As measured, NbC (Fm-3m) has a bulk modulus of 300 GPa (room-temperature experiment of Brown et al. 1966). According to AM05, rock-salt niobium(IV) carbide has a bulk modulus of 324 GPa.